Computed values

According to DFT (LDA), Ta2Pt2AlIn in P-4m2 has a minimum optical phonon frequency ω_min at the Γ point (imaginary modes negative) of 110.4 cm⁻¹.
According to hybrid DFT (HSE06), Sr4As2ClBr in Cmmm (P2/m order with 62% unlike pairs) has a computed band gap E_g of 0.62 eV.
According to rVV10, O6TiW2 in P-6m2 has an average DOS within approximately ±0.2 eV of the Fermi level of 0.222 states/eV per atom.
At the hybrid DFT (HSE06) level, NbSbTi2 in Ama2 (-2.25% biaxial strain in the (001) plane, other dimensions held) shows an average DOS within approximately ±0.2 eV of the Fermi level of 0.804 states/eV per atom.
According to DFT (r2SCAN), InNi3 in P6_3/mmc (spins ferromagnetic) (remark: doubtful: it includes the strain energy of another functional's geometry) has an E_f of -0.06 eV/atom. When InNi3 (P63/mmc) is measured, the formation enthalpy is -46.93 kJ/mol (298.15 K, experimental value quoted from Schmid).
At the PET-MAD-S 1.6 (machine-learned potential) level, Nb2P3 in Cmcm shows a minimum optical phonon frequency ω_min at the Γ point (imaginary modes negative) of 76.90 cm⁻¹.
According to HISS, PtSeO4 in Cmcm has a computed lowest direct band-gap energy E_dir of 2.626 eV.
According to DFT-PBEsol, AgBaScTe3 in Cmcm has a bulk modulus B of 43 GPa.
According to DFT-PBEsol, Br6MgV in R-3 has an average DOS within approximately ±0.2 eV of the Fermi level of 0.616 states/eV per atom, a spin polarization P close to the Fermi level of 99.99 % and a highest spin moment of any atom of 1.205 Bohr magnetons.
At the hybrid DFT (HSE06) level, Pd2SbSc in Fm-3m shows a cell volume per atom of 17.6 Å³ per atom.
At the PET-OMat-S+D3(BJ) (machine-learned potential) level, BiInSe2Te in R-3m shows a G_VRH of 10.88 GPa, a Young's modulus E in the Hill approximation of 29.65 GPa, an elastic stiffness constant C11 of 69.01 GPa, an elastic stiffness constant C12 of 39.58 GPa, an elastic stiffness constant C13 of 24.98 GPa and an elastic stiffness constant C33 of 36.03 GPa.
According to DFT (r2SCAN), O9Pb3SnTi2 in P4/mmm (at 1.5 GPa) (remark: doubtful) has a hole conductivity effective mass (directional harmonic mean) of 0.505 m_0.
According to MACE-MPA-0 (machine-learned potential), YSc2GaN4 in P1 (P1 order with 54% unlike pairs) has a bulk modulus B of 156 GPa.
According to r2SCAN+D3(BJ), ZrTe5 in Cmcm (+1.5% uniaxial strain along [001]) has a first-shell Zr bond distance (max.) of 3.000 Å and a mean ε_trans of -0.252 %.
At the HISS level, Ag3Cu5 in Cm (on the lattice of Ag3Al5) shows a computed band gap E_g of 0.00 eV.
At the SOGGA level, rhombohedral Al4C3 (+3.38% shear strain between [0001] and [11-20]) shows a hole conductivity effective mass (directional harmonic mean) of 0.717 m_0, a total energy per atom referenced to zero strain of 4.220 meV atom⁻¹ and a shear stress of 3.489 GPa.
At the HSE06+D3(BJ) level, CH7N7O4 in Pc (remark: doubtful) shows a hole conductivity effective mass (directional harmonic mean) of 4.960 m_0.
According to hybrid DFT (HSE06), vacancy-ordered double perovskite Cl6Cs2Pt (-0.8% uniaxial strain along [110]) has a computed lowest direct band-gap energy E_dir of 3.439 eV. As measured, unstrained Cl6Cs2Pt (Fm-3m) has an optical gap of 2.16 eV (powder).
According to vdW-DF-cx, STi in P-6m2 has an average DOS within approximately ±0.2 eV of the Fermi level of 0.190 states/eV per atom, an average Fermi velocity of 2.225 10⁵ m/s, a G_VRH of 107.5 GPa, a Young's modulus E in the Hill approximation of 261.0 GPa, an elastic stiffness constant C11 of 239.5 GPa and an elastic stiffness constant C12 of 86.43 GPa.
At the DFT (r2SCAN) level, AlCu2ScSe4 in Aem2 shows a cell volume per atom of 22.9 Å³ per atom.
According to optB88-vdW, CNTiZr in P4/mmm has an E_f of -1.60 eV/atom.
At the DFT (r2SCAN) level, ordered Mg0.5Zn0.5Se in Cm shows a cell volume per atom of 24.5 Å³ per atom.
At the DFT (LDA) level, Fe2P2O7 in P21/c shows a net magnetization of 0.73 Bohr magnetons per atom.
At the SevenNet-0 (machine-learned potential) level, HfSnO4 in Pnc2 shows an E_f of -2.62 eV/atom.
According to DFT (r2SCAN), B2Rh3Y in P6/mmm has a cell volume per atom of 13.1 Å³ per atom.
At the DFT-PBEsol level, Hg2Pt2Ga in P4/mbm shows a computed band gap E_g of 0.00 eV.
According to LDA (VWN), S in I4/mmm has a computed band gap E_g of 0.00 eV. Experimentally, S (native sulfur, Fddd) has a band gap of 2.6 eV (approximate).
At the PET-OMat-S (machine-learned potential) level, V5Ge3 in P63/mcm (-1% uniaxial strain along [1-100]) shows a cell volume per atom of 14.1 Å³ per atom. Experimentally, unstrained V5Ge3 (P63/mcm) has a volume of 14.23 Å³/atom (diffraction).
At the TASK level, Ca4PS2Cl in I4/mmm shows a computed band gap E_g of 2.59 eV.
According to r2SCAN+rVV10, Mo3WTe8 in Imm2 (+1.5% biaxial strain in the (010) plane, other dimensions held) has a nearest-neighbor distance averaged over all atoms of 2.735 Å, a shortest Te nearest-neighbour distance of 2.734 Å and a first-shell Te bond distance (max.) of 2.739 Å.
At the hybrid DFT (HSE06) level, Ba2IrO6 in Fm-3m (+4.5% biaxial strain in the (110) plane) (remark: doubtful: the cell isn't fully relaxed) shows a cell volume per atom of 16.0 Å³ per atom.
According to PET-MAD-S 1.6+D3(BJ) (machine-learned potential), C4H8N10O8 in P-1 (remark: without LO-TO splitting) has a highest optical phonon frequency at Γ of 3459 cm⁻¹.